DFT results

## PdAuAl4, (101) slab, thickness ≈ 14 Å, indexed as {111} in the underlying cubic cell, Ga substituted for the outermost Al
optPBE-vdW results
calculated band gap: 0.00 eV

## LaPt3Sb (I4mm), (100) surface, 12.5 Å film
PBEsol results
calculated band gap: 0.00 eV

## LiAg3Ru2O6 (C2/m, no. 12)
HSE06 results
remark: doubtful
calculated band gap: 1.16 eV
observed: band gap = 0.1 eV (powder, optical conductivity)

## ordered ZrSb0.5P0.5 (P63/mmc, no. 194), (11-20) surface, 3.8 Å thick film
BEEF-vdW results
calculated band gap: 0.00 eV

## Zr2TiS4Se2 (Cm, no. 8)
HSE06+D3 results
calculated band gap: 0.98 eV

## InBiS2, (100) slab, roughly 12 angstroms thick, using the ordered phase's crystallographic axes
r²SCAN results
calculated band gap: 0.00 eV

## Cu4MnSe4 (I-42m, no. 121), (001) surface, 16.7 Å thick film
HSE06 results
calculated band gap: 0.00 eV

## Rb4Zn2PbSn (Amm2, no. 38)
PBE0 results
calculated band gap: 1.39 eV

## CoAsS (Pmn21), (010) surface, 4.5 Å film
HISS results
calculated band gap: 0.00 eV
observed: bulk CoAsS (cobaltite, Pca21): band gap = 0.6 eV (298 K)

## Pd8CuIn2 (C2/m, no. 12), (100) surface, 13.3 Å thick film
HSE06 results
calculated band gap: 0.00 eV

## YAuSi (Pnma, no. 62), (001) surface, 15.4 Å thick film
HSE06 results
calculated band gap: 0.00 eV

## PtPS (P213, no. 198), (001) surface, 11.6 Å thick film
r2SCAN+D3(BJ) results
calculated band gap: 0.22 eV

## ScTaCo2Bi2 (Pmn21, no. 31), (100) surface, 6.4 Å thick film
HSE06 results
calculated band gap: 0.46 eV

## SnAt2 (P63mc), sheet, 2 layers
N12-SX results
calculated band gap: 1.96 eV

## PdZrMoSe6 (Cm, no. 8), isolated sheet, 2L
LDA results
calculated band gap: 0.00 eV

## Ca2PtO4 (Pbam, no. 55)
HSE06 results
calculated band gap: 2.76 eV

## NbSe5 (Cmcm, no. 63), isolated sheet, 1 monolayer
r²SCAN results
calculated band gap: 0.00 eV

## MgLaNO (Pca21, no. 29)
GW (G0W0 from PBEsol) results
calculated band gap: 2.46 eV

## GdFe2B2 (I4/mmm, no. 139), (101) surface, 13.4 Å thick film
HSE06 results
calculated band gap: 0.00 eV

## Ti2TaW2Mo4 (C2/m, no. 12), (100) surface, 12.7 Å thick film
LDA results
calculated band gap: 0.00 eV

## Sc2IrCo (Fm-3m, no. 225)
PBEsol+DMFT results
calculated band gap: 0.00 eV

## Sc3Ru3Ge2Si (P-62m, no. 189), (10-10) surface, 17.9 Å thick film
PBEsol results
calculated band gap: 0.00 eV

## NbV2Ga2, (001) slab, film thickness ca. 10 Å, Miller indices {110} in the underlying tetragonal lattice, Ti substitution at the outermost V positions
HSE12s results
calculated band gap: 0.00 eV

## Co2PtNi9 (P-3m1, no. 164)
HSE06 results
calculated band gap: 0.00 eV

## Rh2CuAl8 (C2/m, no. 12)
PBEsol results
calculated band gap: 0.00 eV

## Sc3Ru2PdIn3 (P-62m), (10-10) surface, 6.6 Å film
optB88-vdW results
calculated band gap: 0.00 eV

## Ni3Si4 (C2/m, no. 12)
HISS results
calculated band gap: 0.00 eV

## BaAuAgGe2 (I-4m2, no. 119), (100) surface, 4.6 Å thick film
HSE06 results
calculated band gap: 0.00 eV

## ZrPtSSe3 (Cm, no. 8)
sX-LDA results
calculated band gap: 0.57 eV

## MgZr2Ti (P4/mmm, no. 123), (110) surface, 4.3 Å thick film
PBEsol results
calculated band gap: 0.00 eV

## RhAuIn4, (101) slab, slab thickness ca. 7 Å, Miller indices {111} referred to the underlying cubic lattice
HSE06 results
calculated band gap: 0.00 eV

## Ag4Hg2SiGeS2Te6 (Cm)
PBEsol results
calculated band gap: 0.00 eV